r²SCAN+rVV10 predicts that CaNiIn₄ (Cmcm) has an atomic volume of 22 Å³/atom. In the lab, it shows a volume of 22.13 Å³/atom (diffraction). r²SCAN+U+rVV10 gives ZnFe₂Cl₈ (C2/m) an atomic volume of 22 Å³/atom.